Computed values

When triclinic C2F6O3 (P-1, No. 2) (under 4.5 GPa pressure) is calculated with DD-RSH-CAM, the theoretical minimum direct band gap is 12.66 eV.
We ran CAM-B3LYP on triclinic GaSnCsF6 (P1, No. 1) (-3.6% strain along [001], no Poisson relaxation) (remark: doubtful: this method may have relaxed the cell to another structure than the given one) and found that its theoretical minimum direct band gap is 9.162 eV.
We ran DFT-HSE06 on SrInAgSe3 (Cmcm) (on the lattice of SrYAgSe3) and found that its theoretical minimum direct band gap is 0.741 eV.
When unstrained LiO (P63/mmc) is measured, the optical gap is 3.0 eV (powder, 295 K, UV/Vis diffuse reflectance). When hexagonal LiO (P63/mmc, No. 194) (-1.5% strain along [11-20], no Poisson relaxation) is calculated with DFT-HSE06, the theoretical minimum direct band gap is 4.208 eV.
When rhombohedral HgMgO2 (R-3m, No. 166) (under 8 GPa pressure) is calculated with evGW0@r2SCAN, the theoretical minimum direct band gap is 3.620 eV.
We ran SOGGA11-X on triclinic Sc2MgSeS2Te (P1, No. 1) and found that its theoretical minimum direct band gap is 4.440 eV.
Experiment gives unstrained SiO2 (P42/mnm) an optical gap of 8.75 eV (single crystal, 290 K, optical absorption threshold). When alpha-cristobalite SiO2 (P41212, No. 92) (biaxially strained by +1% in the (001) plane) is calculated with DFT-HSE06, the theoretical minimum direct band gap is 7.349 eV.
When HfSiO4 (I41/amd) (+4.5% shear strain between [110] and [001]) is calculated with DFT-HSE06, the theoretical minimum direct band gap is 7.103 eV.
When monoclinic HfSe2I2 (C2/m, No. 12) is calculated with DSH, the theoretical minimum direct band gap is 2.645 eV.
We ran DFT-HSE06 on Al3PAs2 (Imm2) (-1.5% biaxial strain in the (001) plane) and found that its theoretical minimum direct band gap is 2.253 eV.
We ran DD-r2SCANH on orthorhombic SrO2 (Cmcm, No. 63) and found that its theoretical minimum direct band gap is 6.772 eV.
We ran DFT-PBEsol on monoclinic HgSn2Pb2S5 (Cm, No. 8) and found that its theoretical minimum direct band gap is 0.384 eV.
We ran DFT-HSE06 on Hg2Cd3S4Se (R3m) (+3% biaxial strain in the (0001) plane, other dimensions held) and found that its theoretical minimum direct band gap is 0.696 eV, its strain energy per atom is 18.30 meV atom⁻¹ and its mean biaxial stress (tension positive) is 3.481 GPa.
Measurements on unstrained PbSe0.5Te0.5 (alloy, Fm-3m) find a band gap of 0.3 eV (300 K, optical gap). We ran DFT-HSE06 on tetragonal Pb2SeTe (P4/nmm, No. 129) (biaxially strained by +2.4% in the (001) plane) and found that its theoretical minimum direct band gap is 0.957 eV and its mean biaxial stress (tension positive) is 2.594 GPa.
When triclinic Sn2Li4Se3STe2 (P1, No. 1) is calculated with DFT-r2SCAN, the theoretical minimum direct band gap is 2.168 eV.
When orthorhombic Ba4SeTe3 (Pmmm, No. 47) (biaxially strained by -2.4% in the (001) plane) is calculated with r2SCANh, the theoretical minimum direct band gap is 2.358 eV.
When KCoTe2 (R3m) is calculated with DFT-HSE06, the theoretical minimum direct band gap is 1.529 eV and the hole effective mass (harmonic mean over directions) is 0.361 mₑ.
When orthorhombic Pt2SrBaO6 (Amm2, No. 38) (using the BaCaPt2O6 cell parameters) is calculated with DFT-r2SCAN, the theoretical minimum direct band gap is 1.270 eV.
When unstrained Ag0.5Ga0.5Ge0.5Se2 (alloy, I-42d) is measured, the band gap is 1.86 eV. When tetragonal GaAgGeSe4 (I-4, No. 82) (using the AgGaSiSe4 cell parameters) is calculated with DFT-HSE06, the theoretical minimum direct band gap is 2.285 eV.
We ran DFT-HSE06 on LaBiO2S (I4mm) and found that its theoretical minimum direct band gap is 2.795 eV.
We ran DFT-HSE06 on orthorhombic PdRb2F3Cl (Amm2, No. 38) and found that its theoretical minimum direct band gap is 3.800 eV.
We ran B3PW91 on SrSiO3 (Pm-3m) and found that its theoretical minimum direct band gap is 5.602 eV.
When monoclinic ZrBaAsPO8 (Cm, No. 8) (biaxially strained by -1.6% in the (001) plane) is calculated with DSH, the theoretical minimum direct band gap is 8.328 eV.
When hexagonal CdBaOPo (P63mc, No. 186) (biaxially strained by +0.75% in the (10-10) plane) is calculated with DFT-HSE06, the theoretical minimum direct band gap is 1.432 eV.
When monoclinic IrN2 (P21/c, No. 14) (biaxially strained by -2.4% in the (010) plane) is calculated with DFT-r2SCAN, the theoretical minimum direct band gap is 1.287 eV.
When orthorhombic In3As2Sb (Cmc21, No. 36) is calculated with DFT-HSE06, the theoretical minimum direct band gap is 0.183 eV.
When MgCdSSe (P4/mmm) is calculated with DFT-HSE06, the theoretical minimum direct band gap is 1.957 eV, the Voigt–Reuss–Hill shear modulus is 40.80 GPa, the E_Hill is 103.4 GPa, the elastic stiffness constant C11 is 129.8 GPa, the elastic stiffness constant C12 is 47.65 GPa and the elastic stiffness constant C13 is 45.64 GPa.
When BiN2F5 (Immm) is calculated with rMGGAC, the theoretical minimum direct band gap is 3.451 eV.
We ran DD-RSH-CAM on orthorhombic AlIn3P3As (Amm2, No. 38) (under biaxial strain of +2.4% in the (010) plane, other dimensions fixed) and found that its theoretical minimum direct band gap is 1.266 eV.
We ran DFT-r2SCAN on rhombohedral Al3InAs2Sb2 (R3m, No. 160) (biaxially strained by -3% in the (0001) plane) and found that its theoretical minimum direct band gap is 0.856 eV.
We ran evGW@r2SCAN on monoclinic CdCu2GeSe3Te (Cm, No. 8) (under uniaxial strain of +0.5% in the [010] direction) and found that its theoretical minimum direct band gap is 0.263 eV.
When monoclinic Mg4SeTe3 (Pm, No. 6) is calculated with DFT (LDA), the theoretical minimum direct band gap is 1.864 eV.